Within HSE06, of the electrons alone, at long wavelengths, Ca2WO5 (P2_1/c, #14) is found to have a refractive index n of 1.957 and a Δn of 0.035. ordered K0.5Li0.5Br (Fd-3m, #227) was studied in the Bethe-Salpeter equation (on r²SCAN's bands), where its BSE binding energy of the lowest singlet exciton equals 0.703 eV, its energy of the first bright exciton relative to the lowest singlet exciton equals 0.000 meV, its energy of the first non-dark singlet exciton relative to the lowest singlet equals 0.000 meV, its total oscillator strength of the lowest bright exciton equals 9.29 per nm³, its f_osc (first bright exciton, optimal polarization) equals 9.3 per nm³ and its singlet–triplet exchange splitting of the lowest exciton equals 116.5 meV. Li2ZnCl4 (I-42m, #121) was studied in r²SCAN, for one domain at 0 K, where its magnitude of the longitudinal piezoelectric coefficient d_33 along c equals 0.0 pC/N. K2Sn2O3 (I213) was studied in r²SCAN+rVV10, where its ΔE_Q(¹¹⁹Sn) equals 1.82 mm/s. Within r2SCAN, Y4PSe3 (I4/mmm, #139) is found to have an intrinsic resistivity at 300 K of 22.8 μΩ cm. Cs2BiH (Pnma) was studied in r2SCAN, where its calculated Kane parameter E_p for the transition across the lowest direct bandgap equals 0.00 eV and its calculated optical absorption edge minus bandgap equals 0.26 eV. Within an independent-particle absorption spectrum (r²SCAN+rVV10, shifted to HSE06's gap), Mg3W4Se8Br6 (P312, #149) is found to have a birefringence value (Δn) at λ = 589 nm of 1.019, a n(589 nm) of 3.17 and a calculated optical absorption edge minus bandgap of 0.00 eV. Sc3AsSe2I2 (Immm) was studied in a calculation of effective masses (r²SCAN on HSE06+D3's structure, without spin-orbit coupling), where its average hole effective mass equals 0.33 m₀, its electron effective mass for density of states calculations equals 1.59 m₀, its electron effective mass in the lightest direction equals 0.34 m₀, its effective electron mass m_n* in the direction of largest mass equals 2.07 m₀, its interband spacing to the next-higher band at the electron band edge equals 0.21 eV and its m*_DOS,h equals 0.42 m₀. Zr3C2 (Fddd, #70) was studied in PBEsol, harmonic, where its softest optical mode frequency at q = 0 in GGA-PBEsol (negative if unstable) equals 110 cm⁻¹, its highest Γ-point phonon frequency without LO-TO splitting (PBEsol) equals 611 cm⁻¹, its PBEsol frequency of the softest cell-doubling mode (negative values denote imaginary modes) equals 65 cm⁻¹, its most negative phonon frequency (PBEsol, 0 if no imaginary modes) equals 0 cm⁻¹, its maximum phonon frequency (PBEsol) equals 611 cm⁻¹ and its mean vibrational frequency calculated with the PBEsol functional equals 335 cm⁻¹. Dy3Sc2S6 (C2/m) (wavelength: 555, thickness: 200) was studied in PBEsol, where its minimum plasma frequency over polarization directions equals 3.93 eV, its intermediate-to-maximum principal plasma frequency ratio equals 0.89, its energy width ΔE of the transparent range above the lowest plasmon resonance equals 0.00 eV, its power reflection coefficient at 555 nm equals 8 %, its Q_LSP (−ε′/ε″) at 555 nm equals 0.00 and its CIE L* equals 39. PbBiHg2F7 (Cmcm, #63) was studied in HSE06, where its formation enthalpy equals -1.95 eV/atom. Within r2SCAN, K3BN2 (R-3c, #167) is found to have a magnetic moment per atom of 0.00 μ_B/atom. ZrSi2 (Cmcm) was studied in r2SCAN, where its volume per atom equals 16.7 Å^3/atom. In the lab, ZrSi2 (Cmcm) shows a volume of 16.71 Å³/atom (diffraction). LiCa2Ta3O10 (I-4m2, #119) was studied in a calculation of effective masses (r²SCAN on HSE06's structure, without spin-orbit coupling), where its average hole effective mass equals 3.55 m₀, its electron effective mass for density of states calculations equals 0.94 m₀, its electron effective mass in the lightest direction equals 0.30 m₀, its interband spacing to the next-higher band at the electron band edge equals 0.21 eV, its m*_DOS,h equals 7.40 m₀ and its hole effective mass in the lightest direction equals 2.40 m₀. Sn3Se2S4 (P-3m1, #164) was studied in r2SCAN, where its volume per atom equals 25.9 Å^3/atom. Within r²SCAN+rVV10, verneite (Na2Ca3Al2F14) is found to have a frequency of the softest optical mode at the Brillouin-zone center of 87 cm⁻¹ and a highest phonon frequency at Γ with the non-analytical term correction of 691 cm⁻¹. Within r²SCAN with spin-orbit coupling, TaI3F6 (P1, #1) is found to have a Rashba parameter at the conduction band minimum (r2SCAN) of 0.15 eV Å, a single-axis share of the spin texture at the conduction band minimum in r²SCAN of 70 %, an overall single-axis fraction of the CBM spin texture (r2SCAN) of 70 % and a valence-band-edge valley splitting calculated with r²SCAN of 0.000 meV. NaLiO (P4/nmm, #129) was studied in HSE06, where its calculated minimum vertical gap between the valence and conduction bands equals 4.98 eV. Li3MgPd2Si2 (R3m) was studied in PBEsol, where its crystal density equals 4.86 g/cc and its density of states at the Fermi energy equals 0.32 per eV per atom. Ba5SrC12O12N12 (R32) was studied in r²SCAN+rVV10, where its volume per atom equals 13.3 Å^3/atom. Zr3TiPb2C2 (P3m1) was studied in r2SCAN, where its crystal density equals 8.81 g/cc, its energy relative to competing phases equals 19 meV/atom, its atomisation energy per atom equals 6.08 eV/atom and its density of states at the Fermi energy equals 0.43 per eV per atom. NaZnScTe3 (Cmcm, #63) was studied in r²SCAN+rVV10, where its formation enthalpy equals -1.06 eV/atom. Within r²SCAN+rVV10, K2Na(BF4)3 (C2) is found to have an ε_s of 4.1. ZrTiN2 (Fd-3m) was studied in r²SCAN, from the optical spectrum, where its free-carrier plasma frequency ω_p equals 7.02 eV.